DFT results

2H delafossite AlAuO2 by GGA-PBE (remark: without LO-TO splitting) → highest-frequency Γ mode without LO–TO splitting 749 cm^-1
Zn2SiGeN4 (Pc) by GGA-PBEsol (remark: without LO-TO splitting) → highest-frequency Γ mode without LO–TO splitting 861 cm^-1
ordered Hf0.5Zr0.5O2 (P-4m2), at 6 GPa by vdW-DF (remark: without LO-TO splitting) → highest-frequency Γ mode without LO–TO splitting 652 cm^-1
ordered Ga0.5Al0.5As0.5Sb0.5 (I212121) by GGA-PBEsol (remark: without LO-TO splitting) → highest-frequency Γ mode without LO–TO splitting 350 cm^-1
τ-MnAl (P4/mmm) by GGA-PBEsol (remark: without LO-TO splitting) → highest-frequency Γ mode without LO–TO splitting 340 cm^-1
W2NbCN2 (P-6m2) by PET-OMAD-S (machine-learned potential) (remark: without LO-TO splitting) → highest-frequency Γ mode without LO–TO splitting 694 cm^-1
molybdenum disulfide, ultrathin sheet, +0.5% uniaxial strain along a shortest lattice vector by Stillinger-Weber (force field) (remark: without LO-TO splitting) → highest-frequency Γ mode without LO–TO splitting 506 cm^-1
InBSb2 (Cm) by MACE-MPA-0 (machine-learned potential) (remark: without LO-TO splitting) → highest-frequency Γ mode without LO–TO splitting 481 cm^-1
Ni6WTa (P-6m2) by PET-OMat-S (machine-learned potential) (remark: without LO-TO splitting) → highest-frequency Γ mode without LO–TO splitting 260 cm^-1
NbW3 (P4/mmm) by SevenNet-0 (machine-learned potential) (remark: without LO-TO splitting) → highest-frequency Γ mode without LO–TO splitting 176 cm^-1
hcp Cd (P63/mmc) by LDA (remark: without LO-TO splitting) → highest-frequency Γ mode without LO–TO splitting 96 cm^-1
zinc-blende aluminum nitride by LAK (remark: without LO-TO splitting) → highest-frequency Γ mode without LO–TO splitting 668 cm^-1; vs experiment: AlN (F-43m): highest zone-centre phonon = 646 cm⁻¹ (film, infrared spectroscopic ellipsometry)